With GW (G₀W₀@PBE), we obtain for KNaO in F-43m (at 20 GPa) a calculated E<sub>g</sub> of 4.47 eV.

Calculations on SrAl<sub>2</sub>TiO<sub>6</sub> in R32 with GGA-PBE yield a calculated E<sub>g</sub> of 1.93 eV.

Calculations on SnSiGe<sub>2</sub>O<sub>8</sub> in C2/m (C2/m order with 67% unlike pairs) with HSE06@PBE yield a calculated E<sub>g</sub> of 3.83 eV.

Calculations on BaCaYNbO6 in F-43m with GGA-PBE (remark: doubtful) yield a calculated E<sub>g</sub> of 2.99 eV.

Calculations on Pb<sub>6</sub>SSe<sub>2</sub>Te<sub>3</sub> in C2 with HSE06@PBE yield a calculated E<sub>g</sub> of 0.91 eV.

In experiments on CrSi2 (C40, P6222) at ambient pressure, the band gap is 0.35 eV (single crystal). With GW (G₀W₀@PBE), we obtain for hexagonal CrSi<sub>2</sub> (at 3 GPa) a calculated E<sub>g</sub> of 0.47 eV.

Calculations on TiCl<sub>4</sub> in P2/c with HSE03 yield a calculated E<sub>g</sub> of 3.39 eV.

Calculations on Zn<sub>5</sub>C<sub>2</sub>Te in P-62m (-3% biaxial strain in the (0001) plane) with PBE+D3 (remark: doubtful: the gap is so narrow that the bands may be crossed or inverted) yield a calculated E<sub>g</sub> of 0.02 eV.

With GGA-PBE, we obtain for TaWSi4 in C2/m (+1.5% uniaxial strain along [100]) a calculated E<sub>g</sub> of 0.00 eV.

With HSEsol, we obtain for β-Ge<sub>3</sub>N<sub>4</sub> in P6<sub>3</sub>/m a calculated E<sub>g</sub> of 3.46 eV.

With TPSS, we obtain for Li<sub>6</sub>S<sub>2</sub>HCl in C2 a calculated E<sub>g</sub> of 3.52 eV.

Experiment gives unstrained CdCl2 (R-3m) a band gap of 6.4 eV (single crystal, near-normal-incidence reflectance). With rev-vdW-DF2, we obtain for CdCl<sub>2</sub> in R-3m (+0.75% uniaxial strain along [1-100]) a calculated E<sub>g</sub> of 3.24 eV.

Calculations on MgAg2 in Cmcm (at 4 GPa) with GGA-PBEsol yield a calculated E<sub>g</sub> of 0.00 eV.

With PW91, we obtain for a 2D slab of VS<sub>2</sub> (-2.4% biaxial strain in its plane) a calculated E<sub>g</sub> of 0.00 eV.

With GGA-PBE, we obtain for TiTaCSn in P3m1 a calculated E<sub>g</sub> of 0.00 eV.

Experiment gives YPd3 (Pm-3m) a band gap of 0 eV (a metal, no gap). Calculations on L12 YPd<sub>3</sub> in Pm-3m with AM05 yield a calculated E<sub>g</sub> of 0.00 eV.

With BLYP, we obtain for ScGaN<sub>2</sub> in P3m1 (-2% biaxial strain in the (11-20) plane) a calculated E<sub>g</sub> of 1.91 eV.

Calculations on GaSnN<sub>2</sub> in R-3m (at 7.5 GPa) with LDA+SOC yield a calculated E<sub>g</sub> of 0.00 eV.

With LDA, we obtain for Co3Cu4 in R-3m a calculated E<sub>g</sub> of 0.00 eV.

With r²SCAN, we obtain for K4Cd2CS2 in P4/mmm (at 1.5 GPa) a calculated E<sub>g</sub> of 0.00 eV.

With HSE06@PBE, we obtain for InGa<sub>2</sub>AlO<sub>6</sub> in R3 (+2.25% shear strain between [0001] and [11-20]) a calculated E<sub>g</sub> of 4.32 eV.

With HSE06@PBE, we obtain for NaLiAsPN<sub>4</sub> in I-4 (-0.75% uniaxial strain along [001]) a calculated E<sub>g</sub> of 5.48 eV.

Experimentally, TiO2 (I41/amd) has a band gap of 3.2 eV (anatase). Calculations on anatase TiO<sub>2</sub> with GW (G₀W₀@PBEsol) yield a calculated E<sub>g</sub> of 3.61 eV.

Calculations on KPtS<sub>6</sub>I in P312 with GGA-PBE (remark: doubtful: the gap is so narrow that the bands may be crossed or inverted) yield a calculated E<sub>g</sub> of 0.08 eV.

Calculations on NiAs-type TiAs (started as NiAs type) with LDA yield a calculated E<sub>g</sub> of 0.00 eV.

Calculations on LiNiO<sub>6</sub>I in P312 with GW (G₀W₀@PBE) yield a calculated E<sub>g</sub> of 2.36 eV.

In experiments on MgGeO3 (Pbca) at ambient pressure, the optical gap is 5.68 eV (polycrystal, 295 K, diffuse reflectance). With GW (G₀W₀@LDA), we obtain for MgGeO<sub>3</sub> in P4mm (at 0.5 GPa) a calculated E<sub>g</sub> of 3.59 eV.

Calculations on Cs5Cl3Br2 in Cmmm with PBE0@PBE yield a calculated E<sub>g</sub> of 6.84 eV.

In experiments on RbI (Fm-3m), the band gap is 6.3 eV (rock salt, mostly low-temperature values). With HSE06@PBE, we obtain for rock-salt RbI a calculated E<sub>g</sub> of 4.74 eV.

With r²SCAN, we obtain for TiPt<sub>3</sub>Se<sub>8</sub> in C2/m a calculated E<sub>g</sub> of 0.00 eV.

Calculations on In<sub>2</sub>AlN<sub>3</sub> in Imm2 (-1.2% uniaxial strain along [001]) with LDA yield a calculated E<sub>g</sub> of 0.61 eV.

With r²SCAN, we obtain for YAlGa<sub>4</sub>N<sub>6</sub> in Cm a calculated E<sub>g</sub> of 2.50 eV.